Calculated properties

Ag₂ClF in P4/mmm, tetragonal by GGA-PBE (remark: without LO-TO splitting) → highest optical phonon frequency at Γ 237 cm-1
AsSbSe₂Te in R3m, rhombohedral by SevenNet-0+D3(BJ) (machine-learned potential) (remark: without LO-TO splitting) → highest optical phonon frequency at Γ 192 cm-1
Zr2Ir in I4/mcm by GGA-PBEsol → electronic DOS in a window of about ±0.2 eV centered on the Fermi energy 1.178 states/eV per atom
InSb in Pmmn by CHGNet 0.3.0 (machine-learned potential) (remark: doubtful: the cell is unstable against strain in DFT) → Voigt–Reuss–Hill shear modulus 4.21 GPa, E_VRH 12.10 GPa, Poisson's ratio (Voigt–Reuss–Hill average) 0.438, polycrystalline longitudinal sound velocity 2.387 km s⁻¹, polycrystalline transverse sound velocity 0.794 km s⁻¹, θD from the mean sound velocity 87.11 K [measured: InSb (F-43m): Poisson's ratio = 0.298 (isotropic average of measured elastic constants), longitudinal speed of sound = 3.59 km/s (293 K), transverse speed of sound = 1.91 km/s (293 K); InSb (zincblende, F-43m): shear modulus = 24.2 GPa (isotropic polycrystal average), Young's modulus = 61.9 GPa (isotropic polycrystal average), Debye temperature = 200 K (0 K)]
In4P2AsSb in Pmm2, +2.25% uniaxial strain along [010] by GFN1-xTB (tight binding) → elastic strain energy 2.198 meV atom⁻¹, axial stress under uniaxial loading (tensile positive) 1.121 GPa
Ta₃Ti₃C₄ in P3m1, trigonal by MACE-MPA-0 (machine-learned potential) → lowest ω_opt(Γ) (< 0 if imaginary) -69.50 cm-1
Cd2SSe in P-6m2, +1.2% biaxial strain in the (0001) plane by PBEsol+D3(BJ) (remark: without LO-TO splitting) → highest optical phonon frequency at Γ 222 cm-1
ordered Si₀.₂₅Ge₀.₇₅ in P6̄m2, hexagonal, +1% [11̄00] uniaxial strain by Tersoff (force field) → elastic strain energy 0.987 meV atom⁻¹, axial stress under uniaxial loading (tensile positive) 1.440 GPa
In₂GaP₃ in Cm, monoclinic by GGA-PBE → theoretical Eg^dir 0.660 eV
CoGe₂ in Cmce, orthorhombic by MACE-MPA-0 (machine-learned potential) → cell volume per atom 14.6 Å^3/atom
SrS in Fm-3m, on the lattice of SrSe by GGA-PBE (remark: without LO-TO splitting) → highest optical phonon frequency at Γ 127 cm-1 [measured: unstrained SrS (Fm-3m): zone-centre TO phonon = 185 cm⁻¹]
Pd in Fm-3m, +2% biaxial strain in the (001) plane by GGA-PBE → electronic DOS in a window of about ±0.2 eV centered on the Fermi energy 2.214 states/eV per atom, mean carrier speed at the Fermi energy 2.823 10⁵ m/s, elastic strain energy 4.530 meV atom⁻¹, average in-plane stress (tensile positive) 2.217 GPa
ε-FeSi, at a pressure of 8 GPa by r²SCAN → theoretical Eg^dir 0.329 eV [measured: FeSi (cubic FeSi (B20), P213) at ambient pressure: smallest direct gap = 0.07 eV (single crystal, 7 K, spectroscopic ellipsometry)]
TlCd in Pmma, orthorhombic, cell parameters taken from MgCd by GGA-PBE → electronic DOS in a window of about ±0.4 eV centered on the Fermi energy 0.347 states/eV per atom
HfSeTe in P3m1, trigonal by PBE+D3(BJ) → cell volume per atom 26.6 Å^3/atom
ordered Mg₀.₂₅Zn₀.₇₅O in P3m1, trigonal, +2% [0001] uniaxial strain by rigid-ion Morse (force field) → elastic strain energy 1.361 meV atom⁻¹, axial stress under uniaxial loading (tensile positive) 1.970 GPa
CdCoTe₂ in P4̄m2, tetragonal by GGA-PBE → ρ_calc 5.828 g cm⁻³, average nearest-neighbor distance ⟨dNN⟩ 2.641 Å, lattice parameter a 4.395 Å, lattice parameter c 6.293 Å, average distance from the Co site to its 4 nearest neighbors 2.572 Å
Cd₄S₂SeTe in Pm, monoclinic by GGA-PBE → theoretical Eg^dir 0.325 eV
ScTaPb2 in Amm2 by GGA-PBE (remark: doubtful: it includes the strain energy of another functional's geometry) → enthalpy of formation 0.24 eV atom⁻¹
PbCaZrSnO6 in F-43m by GGA-PBEsol → ρ_calc 6.740 g cm⁻³, average nearest-neighbor distance ⟨dNN⟩ 2.205 Å, lattice parameter a 8.169 Å, average distance from the Zr site to its 6 nearest neighbors 2.054 Å
β-tridymite SiO₂ by r²SCAN → lattice parameter a 5.236 Å, lattice parameter c 8.542 Å, ρ_calc 1.968 g cm⁻³, average nearest-neighbor distance ⟨dNN⟩ 1.603 Å [measured: a = 5.01, c = 8.18 Å (α-tridymite, hexagonal cell), density = 2.2 g/cm³ (high tridymite, high-temperature form)]
ordered InP₀.₅As₀.₅ in P4̄m2, tetragonal by GGA-PBE → cell volume per atom 28.0 Å^3/atom
B20 CoSi in P213 by GGA-PBE → enthalpy of formation -0.61 eV atom⁻¹ [measured: formation enthalpy = -100 kJ/mol (298 K)]
InAlS3 in R-3 by GGA-PBE → harmonic average of the effective mass of holes over crystal directions 0.712 m_0
inverse Heusler Mn₂CoAl by GGA-PBEsol (remark: doubtful) → lowest ω_opt(Γ) (< 0 if imaginary) 258.3 cm-1
Pt₃S₃Te₂Se, 2D form, biaxial in-plane strain ε = +1% by GGA-PBE → average nearest-neighbor distance ⟨dNN⟩ 2.513 Å, out-of-plane distance between the outermost atoms 2.618 Å, shortest S nearest-neighbour distance 2.476 Å, maximum first-shell bond length around sulfur 2.491 Å
Ba2InSbSe5 in Cmc21, +3% biaxial strain in the (001) plane by LDA → CBM effective mass 0.18 m_0
NaLiGe₄O₆ in P3̄m1, trigonal by GGA-PBE → ρ_calc 4.306 g cm⁻³, average nearest-neighbor distance ⟨dNN⟩ 2.110 Å, lattice parameter a 3.033 Å, lattice parameter c 20.16 Å, average distance from the Ge site to its 6 nearest neighbors 2.317 Å
SnSO4 in Pnma, at 6 GPa by rVV10 → cell volume per atom 12.4 Å^3/atom [measured: SnSO4 (Pnma) at ambient pressure: volume = 13.87 Å³/atom (diffraction)]
CdHgZnS₃ in P3m1, trigonal, ε_biax = -1% in the (0001) plane by PET-MAD-S 1.6 (machine-learned potential) → elastic strain energy 1.442 meV atom⁻¹, average in-plane stress (tensile positive) -0.984 GPa
Sc₂AlInN₄ in Pmm2, orthorhombic by PET-OMat-S+D3(BJ) (machine-learned potential) → cell volume per atom 10.9 Å^3/atom
ScPb₂BiO₆ in Fm3̄m, cubic, cell parameters taken from ScPb₂TaO₆ by r²SCAN (remark: doubtful) → harmonic average of the effective mass of holes over crystal directions 0.882 m_0